First-principles data

| crystal | space group | case | lab value | method | volume [Å³/atom] |
|---|---|---|---|---|---|
| TaCuS3 | Pnma, No. 62 | +1.5% (001) biaxial strain | unstrained TaCuS3 (Pnma): volume = 19.80 Å³/atom (diffraction) | r2SCAN | 20 |
| SnHfO4 | P-4m2, No. 115 | - | - | r2SCAN | 11 |
| zinc blende ZnS | - | under uniaxial strain of +1% in the [111] direction | unstrained ZnS (F-43m): volume = 19.09 Å³/atom (diffraction) | PW91 | 21 |
| Sn4NbSc | I422, No. 97 | +0.75% (110) biaxial strain | - | PBEsol | 23 |